Formula; Symmetry; Case; Theory; Result; experiment
AlGaV2Ta2; Cmcm; -; r²SCAN; atomic volume 15 Å³/atom; -
Co3La2Te; R-3m; -; r²SCAN; "density 6.48 g/cm3; cohesive energy Ec 4.60 eV/atom; total DOS at the Fermi energy 0.56 per eV per atom"; -
TlOCl; Pmmn; -; vdW-DF3-opt2; atomic volume 21 Å³/atom; -
GaGe3O6; Pmn21; -; r²SCAN; E_f -1.7 eV/atom; -
AlNi6Si; P4/mmm; -; r²SCAN; atomic volume 11 Å³/atom; -
Pt3BrCl5; P21; -; r²SCAN+rVV10; calculated electronic band gap 1.2 eV; -
Be3CaO4; P-62c; -; r²SCAN; "density 2.80 g/cm3; energy relative to the most stable decomposition products 78 meV atom⁻¹; cohesive energy Ec 6.07 eV/atom"; -
Cs2KPbF5; I4mm; -; r²SCAN; total magnetic moment per atom 0.0 μB/atom; -
CrSiO2F2; Cmcm; -; r²SCAN+rVV10; "density 3.29 g/cm3; energy relative to the most stable decomposition products 88 meV atom⁻¹; cohesive energy Ec 5.50 eV/atom"; -
CdCoS2; P3m1; -; r²SCAN; "largest local moment 2.36 μB; magnetization 0.00 T; energy gain of the FM state over the most stable alternative spin configuration -77 meV per magnetic atom"; -
Cd2P2Se6; R-3; -; HSE; calculated electronic band gap 2.1 eV; band gap 2.29 eV
TaO5As; Cmc21; -; r²SCAN; calculated minimum direct band gap 4.08 eV; -
ZnTh2; I4/mcm; -; r²SCAN; E_f -0.2 eV/atom; -
CrSeCl; Pnma; -; GGA-PBE; E_f -0.8 eV/atom; -
1T-ZrS2; P-3m1; start: r²SCAN; GW (G0W0 from r²SCAN); calculated electronic band gap 1.9 eV; band gap 1.82 eV
VClF; I41md; -; r²SCAN+U; "density 3.13 g/cm3; energy relative to the most stable decomposition products 110 meV atom⁻¹"; -